Simulation summary

Q: What does r²SCAN give for ordered Ga0.25Al0.75N (Cm, No. 8) (biaxial ε_∥ = -1%, (001) plane)?
A: The V/N is 10.5 Å3/atom.

Task: estimate the rev-vdW-DF2 result for rock-salt ScS (Fm-3m) (-1.5% uniaxial strain along [001]).
Answer: V/N 17.2 Å3/atom
Experimentally, unstrained ScS (Fm-3m) has a volume of 17.23 Å³/atom (diffraction).

Task: estimate the GGA-PBEsol result for GaInZnS4 (I-4, No. 82).
Answer: V/N 21.8 Å3/atom

Task: estimate the HSE result for CdPb3Te4 (C2/m, No. 12).
Answer: calculated E_gap 0.78 eV